SnCdTe2 (P-6m2), at 4 GPa by r2SCAN → computed bandgap 0.00 eV
HgZnSSe (R3m), +1% uniaxial deformation along [0001] by r2SCAN → computed bandgap 0.70 eV
zinc-blende AlP (F-43m) by GW (G0W0 from PBE) → computed bandgap 2.37 eV [experiment: band gap = 2.45 eV (300 K, indirect)]
CdSnO2 (Imma) by r2SCAN → computed bandgap 0.78 eV
Zn5In3 (P3m1) by rSCAN → computed bandgap 0.00 eV
MgO (magnesium oxide) (P42/mnm), +2% [001] uniaxial strain, lateral dimensions fixed by GW (G0W0 from PBEsol) → computed bandgap 5.50 eV [experiment: unstrained MgO (Fm-3m): band gap = 7.77 eV (reflectance)]
MgCd3S2Se2 (Amm2) by HSE06 → computed bandgap 2.24 eV
Ta2O5 (Cmmm), -1.5% biaxial strain in the (010) plane, other dimensions held by HSE06@PBE → computed bandgap 4.12 eV [experiment: unstrained Ta2O5 (phase not stated): band gap = 3.9 eV]
Nowotny–Juza LiMgAs, +0.75% uniaxial deformation along [001] by GW (G0W0 from PBE) → computed bandgap 2.02 eV
B3 beryllium sulfide, +1.5% [001] uniaxial strain, lateral dimensions fixed by GW (G0W0 from PBE) → computed bandgap 4.55 eV [experiment: unstrained BeS (F-43m): band gap = 5.5 eV]
NbMoN2 (P-3m1), under biaxial strain of +2% in the (11-20) plane by PBE → computed bandgap 0.00 eV
HfO2 (P42/nmc), -1.5% uniaxial strain along [001] by GW (G0W0 from PBE) → computed bandgap 6.20 eV [experiment: HfO2 (phase not stated): band gap = 6.0 eV (gate oxide)]